DFT results

Experiment gives In (A6 (tetragonal), I4/mmm) at ambient pressure a transverse speed of sound of 710 m/s, or 0.71 km/s. Experiment gives In (I4/mmm) at ambient pressure a C44 of 6.55 GPa (single crystal, 293 K), a Poisson's ratio of 0.45 (polycrystal, ultrasonic pulse-echo), a longitudinal speed of sound of 2.56 km/s (polycrystal, 293 K) and a Debye temperature of 109 K (0 K, calorimetric). PET-OMAD-S (machine-learned potential) gives indium (I4/mmm, #139) (at p = 2 GPa) a second-order elastic constant C44 of 13.45 GPa, a VRH Poisson's ratio of 0.442, a v_L (polycrystal) of 2.807 km/s, a transverse elastic wave velocity in the polycrystal of 0.908 km/s and an elastic-constant Debye temperature T_D of 106.0 K.
DFT-PBEsol gives CaGaSiH (P3m1) (+1.5% biaxial strain in the (0001) plane) a K_0 of 53 GPa.
DFT-PBEsol predicts that IrCu (P-6m2) has a DOS within ~0.2 eV of E_F of 1.196 states/eV per atom, a Fermi velocity averaged over the Fermi surface of 2.999 10⁵ m/s, a G_H of 96.29 GPa, a Hill-averaged Young's modulus of 257.9 GPa, a second-order elastic constant C11 of 468.8 GPa and a second-order elastic constant C12 of 226.5 GPa.
DFT-PBEsol gives HfTiCN (P3m1) a wavenumber of the lowest-lying optical phonon at the Brillouin zone centre (negative if imaginary) of 197.1 cm^-1, a phonon-limited basal-plane resistivity at 300 K of 43.85 μΩ cm, a 300 K lattice-scattering resistivity along c of 22.38 μΩ cm, a dimensionless electron–phonon coupling λ_el-ph of 0.655 and a conduction-electron mean free path at 300 K of 4.412 nm.
Experimentally, Sn (alpha-Sn, diamond structure, Fd-3m) has a highest zone-centre phonon of 197 cm⁻¹ (film, Raman spectroscopy). GFN1-xTB (tight binding) predicts that alpha-Sn (Fd-3m) (-1% biaxial strain in the (001) plane) (remark: without LO-TO splitting) has a highest optical phonon frequency at Γ of 218 cm^-1.
DFT-PBEsol gives LiLa3 (Pm-3m, #221) (remark: doubtful: the cell and its end members may not have kept one structure) a mixing enthalpy (reference states: La and Li, both in space group Fm-3m) of 143.1 meV atom⁻¹.
Measurements on PbF2 (CaF2 type, Fm-3m) at ambient pressure find a band gap of 5.0 eV (approximate). PBE0@PBE gives cubic lead(II) fluoride (at p = 20 GPa) a computed lowest direct band-gap energy E_dir of 6.329 eV.
DFT-PBEsol predicts that ordered Zn0.25Cd0.75S (P-43m, #215) has a K_0 of 66 GPa.
DFT-PBEsol predicts that 2H-copper indium oxide has a crystal density of 6.447 g/cm³, a mean NN distance of 1.911 Å, a unit-cell edge length a of 3.297 Å, a cell parameter along the c axis of 11.51 Å and an avg. NN distance at the In site (6 neighbors) of 2.177 Å.
WC gives kotulskite (PdTe) (P63/mmc) (-1.5% biaxial strain in the (0001) plane) a DOS within ~0.2 eV of E_F of 0.496 states/eV per atom and a Fermi velocity averaged over the Fermi surface of 5.842 10⁵ m/s.
mBJ gives TiOS (P213) a directionally averaged hole effective mass (harmonic mean) of 0.699 m_e.
As measured, C (diamond, Fd-3m) at ambient pressure has a band gap of 5.5 eV (300 K). DFT-PBEsol predicts that C (Fd-3m) (at 8 GPa) has a computed band gap of 4.08 eV.
PET-OMAD-S (machine-learned potential) predicts that CaMgGe2O6 (R-3) has a volume of 12.3 Å3/atom.
DFT (r2SCAN) gives half-Heusler HfPtGe (+0.8% axial strain in the [001] direction) a volume of 19.2 Å3/atom.
r2SCAN+rVV10 predicts that SrRh2P2 (I4/mmm, #139) has a DOS within ~0.2 eV of E_F of 0.578 states/eV per atom.
DFT-PBE gives rock-salt sodium fluoride (Fm-3m, #225) a CBM effective mass of 0.57 m_e.
RPBE+D3 predicts that AuIn2 (Fm-3m) has a DOS within ~0.2 eV of E_F of 0.357 states/eV per atom and a Fermi velocity averaged over the Fermi surface of 11.36 10⁵ m/s.
PET-OMAD-S (machine-learned potential) gives ordered Sc0.5In0.25Ga0.25N (R-3m, #166) an E_f of -1.01 eV per atom.
DFT (LDA) predicts that ordered Sc0.5Ga0.5N (R-3m, #166) (at p = 16 GPa) has a CBM effective mass of 0.47 m_e.
DFT-PBEsol predicts that rock-salt SrTe (Fm-3m) has a volume of 36.0 Å3/atom.
DFT-PBEsol predicts that rutile MgF2 (P42/mnm) (at 2 GPa) has a directionally averaged hole effective mass (harmonic mean) of 2.896 m_e.
When unstrained SiC (zinc blende (3C, beta), F-43m) is measured, the bulk modulus is 225 GPa (quoted earlier experiment). DFT-PBEsol predicts that 2H-SiC (P63mc) (-0.8% biaxial strain in the (11-20) plane) has a K_0 of 234 GPa.
PET-OMAD-S (machine-learned potential) predicts that HfSiC2 (P3m1, #156) has a volume of 13.0 Å3/atom.
DFT-PBEsol gives CuAu-ordered Ga0.5Al0.5N (remark: doubtful) a phonon thermal conductivity along the c-axis at 300 K of 106.9 W/(m K).